Computed values

ScSb3Se4Te2 (space group Cm), -3% uniaxial strain along [010]
functional: rev-vdW-DF2
volume: 28.3 Å³/atom

WCo2Rh (space group I4/mmm), at a pressure of 5 GPa
functional: LDA
magnetic moment: 0.00 μB/atom

Ba2TeSe2 (space group I4/mmm)
functional: HSE06
calculated band gap: 1.97 eV

In2Al4PSb5 (space group P3m1), using the In2Ga4PSb5 cell parameters
functional: r2SCAN
remark: doubtful: the gap is so narrow that the bands may be crossed or inverted
calculated smallest direct gap: 0.070 eV

NiAs-type platinum monobismuthide (space group P6_3/mmc)
functional: TM
formation energy: -0.23 eV/atom

Zr4Fe2IrRh (space group P4/mmm)
functional: PBEsol
formation energy: -0.52 eV/atom

TiNbInC (space group P-3m1)
functional: r2SCAN
bulk modulus: 154 GPa

calcium monoselenide (space group R-3m)
functional: HSE06+D3
remark: doubtful
hole mass (harmonic mean over directions): 1.256 m_e

CrFe2Ru (space group I4/mmm)
functional: PBEsol
remark: doubtful
density of states within about 0.2 eV of the Fermi level: 1.074 states/eV per atom
mean Fermi velocity: 3.464 10⁵ m/s
spin polarisation near the Fermi level: -40.71 %
largest spin moment on one atom: 1.095 μB

GaAl2P3 (space group Cc), +1% uniaxial strain parallel to [100]
functional: GFN1-xTB (tight binding)
volume: 21.9 Å³/atom

In2Si5 (space group R-3m)
functional: PET-OMAD-S (machine-learned potential)
volume: 18.9 Å³/atom

BaCr2O5 (space group Pmmn), +3% uniaxial strain parallel to [001]
functional: AK13
largest spin moment on one atom: 2.003 μB

ZnY2SiN4 (space group I-42m), using the ZnY2GeN4 cell parameters
functional: evGW0@PBEsol
calculated smallest direct gap: 2.536 eV

hafnium(IV) oxide (space group Pnma)
functional: revTPSS
volume: 20.7 Å³/atom
measured: HfO2 (P21/c): volume 11.53 Å³/atom (diffraction)

VCrMnGe (space group F-43m)
functional: SOGGA
remark: doubtful
density of states within about 0.2 eV of the Fermi level: 0.801 states/eV per atom
mean Fermi velocity: 2.028 10⁵ m/s
spin polarisation near the Fermi level: -69.11 %
largest spin moment on one atom: 1.334 μB

TaTi2O6 (space group P-31m), P-31m order with 33% unlike pairs
functional: MACE-MPA-0 (machine-learned potential)
formation energy: -3.03 eV/atom

MgSnO2 (space group Imma)
functional: GW (G₀W₀@r2SCAN)
calculated band gap: 2.79 eV

AgSe2O5 (space group C2/c)
functional: r2SCAN+D3(BJ)
lattice constant a: 12.32 Å
lattice constant b: 5.589 Å
lattice constant c: 7.428 Å
density: 4.791 g/cm³
mean distance to the nearest neighbour: 1.754 Å
β of the conventional cell: 110.4 °

Al5Cd (space group Pmma)
functional: PBEsol
volume: 17.5 Å³/atom

MnNi6Cu (space group P4/mmm)
functional: PBEsol
lowest optical phonon at the zone centre (negative if imaginary): 154.7 cm⁻¹

BaBiCuTe3 (space group Cmcm)
functional: HLE16
remark: doubtful
hole mass (harmonic mean over directions): 1.622 m_e

LaAg2Sn2 (space group I4/mmm)
functional: PET-OMat-S (machine-learned potential)
shear modulus (Hill average): 20.16 GPa
Young's modulus (Hill average): 54.73 GPa
elastic constant C11: 90.86 GPa
elastic constant C12: 45.16 GPa
elastic constant C13: 52.73 GPa
elastic constant C33: 95.10 GPa

ytterbium orthoniobate (space group I4_1/amd)
functional: HSE06
density: 6.575 g/cm³
mean distance to the nearest neighbour: 1.895 Å
lattice constant a: 7.114 Å
lattice constant c: 6.587 Å
mean distance from the Nb site to its 4 nearest neighbours: 1.830 Å

AgNi2SbTe4 (space group I-42m)
functional: LDA
density of states within about 0.2 eV of the Fermi level: 0.691 states/eV per atom

CoRh (space group Pnma)
functional: r2SCAN
volume: 12.6 Å³/atom

Sr3WO6 (space group C2/m), +2% biaxial strain in the (010) plane, other dimensions held
functional: r2SCAN
hole mass (harmonic mean over directions): 2.579 m_e
energy relative to the unstrained cell: 9.283 meV/atom
mean in-plane stress, positive in tension: 5.030 GPa

C9H7As3 (space group P-1), at a pressure of 2 GPa
functional: rVV10
volume: 11.8 Å³/atom

Ge2SnO4 (space group C2/m)
functional: MACE-MPA-0 (machine-learned potential)
remark: without LO-TO splitting
highest zone-center phonon: 659 cm-1

ZrMo2O8 (space group C2/m)
functional: r2SCAN+D3(BJ)
electron effective mass: 1.01 m_e

Nb5Au3 (space group P4/mmm)
functional: PBEsol
lowest optical phonon at the zone centre (negative if imaginary): 41.40 cm⁻¹

InScSe2 (space group P4/mmm)
functional: HSE06
density of states within about 0.2 eV of the Fermi level: 0.539 states/eV per atom
mean Fermi velocity: 5.638 10⁵ m/s

Mn2CrPd6 (space group Fmmm)
functional: PBEsol
density: 10.34 g/cm³
mean distance to the nearest neighbour: 2.623 Å
lattice constant a: 3.980 Å
lattice constant b: 10.85 Å
lattice constant c: 11.90 Å
mean distance from the Cr site to its 12 nearest neighbours: 2.687 Å